Ag3Sn2Si3P6 (I-43m): calculated and measured properties

Volume
- calculated, HSEsol: 19.53 Å³/atom
- calculated, r²SCAN+rVV10: 19.87 Å³/atom
- calculated, r2SCAN meta-GGA: 20.13 Å³/atom
- calculated, r²SCANh: 20.11 Å³/atom
- experiment: 19.60 Å³/atom (diffraction)